1. Co1 Cu1 In2 Li4 [R3m, No. 160], +0.75% (11-20) biaxial strain: DFT (PBEsol) calculated energy band gap 0.00 eV
2. ordered Ta0.25Nb0.75 [Pm-3n, No. 223], at the lattice parameters of TaMo3: revPBE electronic density of states near the Fermi level (within about 0.2 eV) 1.288 states/eV per atom
3. Ba4 Hf3 S12 Zr1 [P-1, No. 2], under uniaxial strain of -2% in the [001] direction: r2SCAN meta-GGA lattice parameter a 7.073 Å, b-axis length 7.079 Å, c-axis lattice parameter 9.766 Å, mass density 5.300 g cm⁻³, mean NN distance 2.633 Å, d_min(Ba–first shell) 3.133 Å
4. Mg2SnSiN4 [C2], at 4 GPa: DFT (PBE) average electron effective mass 0.26 m_e
5. NaCl-type HgS, at the lattice parameters of CdS: DFT (PBEsol) mean NN distance 2.703 Å, ⟨dNN⟩ (Hg site, 6-fold coordination) 2.703 Å
6. Ag1 F6 Mn1 Rb2 [Fm-3m, No. 225], under uniaxial strain of -0.8% in the [111] direction: DFT (PBEsol) lattice parameter a 8.570 Å, mass density 4.725 g cm⁻³, mean NN distance 2.196 Å, d_min(Rb–first shell) 3.018 Å, longest Rb–neighbour distance in the first coordination sphere 3.048 Å, strain averaged over the two transverse directions 0.310 %
7. ilmenite-type LiNbO3, +1.2% (0001) biaxial strain: DFT (PBE) cell volume per atom 11.9 Å3/atom; vs experimental value: unstrained LiNbO3 (R-3): volume 11.26 Å³/atom (diffraction)
8. Ru2 Ta1 V1 [P4/mmm, No. 123]: DFT-LDA electronic density of states near the Fermi level (within about 0.2 eV) 0.985 states/eV per atom, average vF 3.429 10⁵ m/s
9. F1 Nb1 P1 [P-6m2, No. 187]: DFT-LDA cell volume per atom 15.2 Å3/atom
10. Ag1 Cu2 Ni1 [P4mm, No. 99]: r2SCAN meta-GGA (remark: doubtful) electronic density of states near the Fermi level (within about 0.2 eV) 0.493 states/eV per atom
11. Pt1 Se8 Sn2 Zr1 [C2/m, No. 12]: PBE0 calculated energy band gap 1.38 eV
12. S2 Ti1 [P-3m1, No. 164], +3% (0001) biaxial strain: DFT-LDA lowest zone-center optical phonon frequency (negative if imaginary) 151.7 1/cm